W$_6$PtAl (space group Pm-3)
functional: vdW-DF2
remark: doubtful: it includes the strain energy of another functional's geometry
enthalpy of formation: 0.01 eV per atom

Sr2RuHfO6 (space group P4/mmm)
functional: MACE-MPA-0 (machine-learned potential)
remark: without LO-TO splitting
highest optical phonon frequency at Γ: 710 cm^-1

TiSi2O6 (space group C2)
functional: DFT-PBE
theoretical minimum direct band gap: 4.233 eV

ScInAlN$_3$ (space group Imm2)
functional: DFT-r2SCAN
electron effective mass: 0.56 m_0

GaVS$_2$Se$_2$ (space group P-4m2), under biaxial strain of -1.5% in the (001) plane
functional: PBE+D3(BJ)
volume: 23.1 A^3/atom

O3-sodium chromium oxide, using the NaGaO$_2$ cell parameters
functional: DFT (LDA)
max. atomic spin moment m$_s$: 3.036 μB

RuPtPdNi (space group Pmmm), +4.5% shear deformation between [001] and [010]
functional: PW91
density of electronic states g(E) within roughly 0.2 eV on either side of the Fermi level: 1.645 states/eV per atom
energy relative to the unstrained structure: 10.68 meV/atom
stress in shear: 5.440 GPa

InVP2I2 (space group No. 187), +1% equibiaxial strain in (0001)
functional: DFT (LDA)
density of electronic states g(E) within roughly 0.2 eV on either side of the Fermi level: 0.470 states/eV per atom

Cr$_3$FeSi$_4$ (space group R3)
functional: DFT (LDA)
density of electronic states g(E) within roughly 0.2 eV on either side of the Fermi level: 0.755 states/eV per atom
spin polarisation of the electronic states near the Fermi level: -7.30 %
max. atomic spin moment m$_s$: 0.969 μB

MoSi$_2$ (moly disilicide) (space group Fm-3m)
functional: PBE+D2
volume: 16.1 A^3/atom
experimental value: MoSi2 (I4/mmm): volume = 13.42 Å³/atom (diffraction)

CrNbS$_4$ (space group Cmmm)
functional: DFT-PBEsol
volume: 18.3 A^3/atom

GeGa$_2$Sb$_2$Te$_7$ (space group P-3m1)
functional: rev-vdW-DF2
enthalpy of formation: -0.14 eV per atom

SbB$_7$N$_8$ (space group Cm), uniaxial strain ∥ [010]: +0.75%
functional: PBE+D3(BJ)
remark: doubtful: the k-mesh, or the interpolation on it, may be too coarse
density of electronic states g(E) within roughly 0.4 eV on either side of the Fermi level: 0.056 states/eV per atom
energy relative to the unstrained structure: 0.284 meV/atom
uniaxial normal stress (compression negative): 2.322 GPa

SnGeSi$_4$ (space group P3m1), uniaxial strain ∥ [1-100]: -0.75%
functional: DFT-PBE
remark: without LO-TO splitting
highest optical phonon frequency at Γ: 456 cm^-1

Sr2HfTiO6 (space group Amm2), -1.6% biaxial strain in the (001) plane
functional: DFT-PBEsol
volume: 12.7 A^3/atom

ordered In$_{0.25}$Ga$_{0.75}$Se$_{0.75}$S$_{0.25}$ (space group P3m1)
functional: optB86b-vdW
theoretical E$_g$: 0.68 eV